Computed values

| formula | space group | case | measured | functional | remark | result |
|---|---|---|---|---|---|---|
| BaTa2F6 | P-31m | - | - | LDA | - | volume per atom 14.1 Å³ per atom |
| BaZnCO3F2 | P63/m | - | - | PBEsol | without LO-TO splitting | highest-frequency Γ mode without LO–TO splitting 1446 cm⁻¹ |
| ScSbSe | P4/nmm | - | - | SOGGA | - | C33 117.0 GPa; C44 27.24 GPa; Poisson's ratio (Hill) 0.236; longitudinal sound velocity vl (polycrystalline) 4.475 km/s; transverse sound velocity vt of the polycrystalline aggregate 2.632 km/s; Debye characteristic temperature from elastic data 306.2 K |
| AgCuIn2SeSTe2 | P1 | - | - | LDA | doubtful: it includes the strain energy of another functional's geometry | ΔEf -0.29 eV/atom |
| LaRu2SiAs | I4mm | - | - | PET-OMAD-S (machine-learned potential) | - | ΔEf -0.85 eV/atom |
| CaTiB4 | P6/mmm | - | - | PBEsol | - | intrinsic resistivity at 300 K 13.1 micro-ohm cm |
| Sr3Ga2As4 | C2/m | - | - | AM05 | doubtful: it includes the strain energy of another functional's geometry | ΔEf -0.89 eV/atom |
| CsIrS2 | P-3m1 | - | - | optB86b-vdW | without LO-TO splitting | highest-frequency Γ mode without LO–TO splitting 335 cm⁻¹ |
| IGZO (InGaZnO4) | R3m | ε_[11-20] = -4.5%, uniaxial | unstrained InGaZnO4 (phase not stated): electronic permittivity = 3.6 | PBEsol | doubtful | average electronic part of the relative permittivity 4.607; direction-averaged n(0) 2.147 |
| TaW2Ga | P4/mmm | on the lattice of TaV2Ga | - | PBEsol | - | electronic density of states near the Fermi level (within about 0.2 eV) 0.715 states/eV per atom; average Fermi velocity 3.883 10⁵ m/s; unscreened plasma energy averaged over polarisation directions 5.071 eV; intraband plasma frequency ωp (E ∥ ab) 4.120 eV; intraband plasma energy for polarisation parallel to the c axis 6.573 eV; bulk resistivity × MFP, directional mean 9.409 10⁻¹⁶ Ω m² |
| Hg4CdSeTe4 | R3m | +1.2% shear strain between [11-20] and [0001] | - | r2SCAN+rVV10 | - | strain energy 0.162 meV/atom; shear stress 0.130 GPa |
| CsK3AuCl3 | Pm-3m | (111) biaxial strain, ε = -3% | - | r2SCAN | without LO-TO splitting | highest-frequency Γ mode without LO–TO splitting 170 cm⁻¹ |
| In2Al2SbAs3 | P-4m2 | ε_[001] = -0.75%, uniaxial | - | MACE-MPA-0 (machine-learned potential) | - | volume per atom 27.6 Å³ per atom |
| Mg3Te2S | Cc | (001) biaxial strain, ε = -1.5% | - | M05-2X | - | calculated Eg^dir 5.317 eV |
| Y3GaAl2N6 | P3m1 | - | - | M06-SX | - | CBM effective mass 0.26 m0 |
| Sc3GaN4 | Cmmm | -0.5% biaxial strain in the (010) plane | - | N12-SX | - | calculated Eg^dir 1.568 eV |
| ScPtPdIn | F-43m | (111) biaxial strain, ε = -3.6% | - | HSE06 | - | min. optical phonon freq. at Γ (imag. as negative) 71.52 cm⁻¹ |
| Cs2ZnMgI2Br4 | I4/mmm | - | - | r2SCAN | - | min. optical phonon freq. at Γ (imag. as negative) -62.63 cm⁻¹; average electronic part of the relative permittivity 3.684; direction-averaged n(0) 1.919 |
| V3Al | P4/mmm | - | - | LDA | - | electronic density of states near the Fermi level (within about 0.2 eV) 0.763 states/eV per atom; average Fermi velocity 2.707 10⁵ m/s |
| ordered Hf0.5Ti0.5Se2 | P2/m | (100) biaxial strain, ε = +1% | - | optB88-vdW | - | electronic density of states near the Fermi level (within about 0.2 eV) 0.150 states/eV per atom; strain energy 1.844 meV/atom; avg. in-plane stress (+ = tension) 1.252 GPa |
| ordered Cd0.2Zn0.8Se | R3m | (0001) biaxial strain, ε = -2.25% | - | PBEsol | - | min. optical phonon freq. at Γ (imag. as negative) 29.30 cm⁻¹ |
| CaMg2Bi2 | P-3m1 | (0001) biaxial strain, ε = +0.75% | unstrained CaMg2Bi2 (P-3m1): volume = 29.57 Å³/atom (173 K, diffraction) | r2SCAN | - | volume per atom 30.4 Å³ per atom |
| SiC | Imm2 | +1.6% biaxial strain in the (100) plane, other dimensions held | unstrained SiC (cubic, F-43m): smallest direct gap = 6.0 eV (300 K) | evGW0@r2SCAN | - | calculated Eg^dir 2.491 eV |
| CsTaF3 | Pm-3m | - | - | HISS | - | volume per atom 16.4 Å³ per atom |
| 1T-palladium diselenide | - | - | - | sX-LDA | - | electronic density of states near the Fermi level (within about 0.2 eV) 0.339 states/eV per atom; average Fermi velocity 6.838 10⁵ m/s |
| NaLiCdO2 | C2/m | +1.5% biaxial strain in the (001) plane | - | HSEsol | - | volume per atom 12.9 Å³ per atom |
| MgCd3S2Se2 | R3m | 6 GPa | - | r2SCAN | - | (V − V0)/V0 -8.610 % |
| Sc3GaO | Pmmm | - | - | r2SCAN-L | - | volume per atom 16.8 Å³ per atom |
| PtRh3 | Cmmm | - | - | r2SCAN | - | transverse sound velocity vt of the polycrystalline aggregate 3.088 km/s; Debye characteristic temperature from elastic data 423.6 K |
| CaAg2SiSe4 | I222 | - | - | TM | - | ΔEf -0.67 eV/atom |
| Cu2CdSiSe2Te2 | C2 | - | - | HISS | - | CBM effective mass 0.15 m0 |
| Zr4CuAg | P4/mmm | - | - | PBEsol | - | ΔEf -0.13 eV/atom |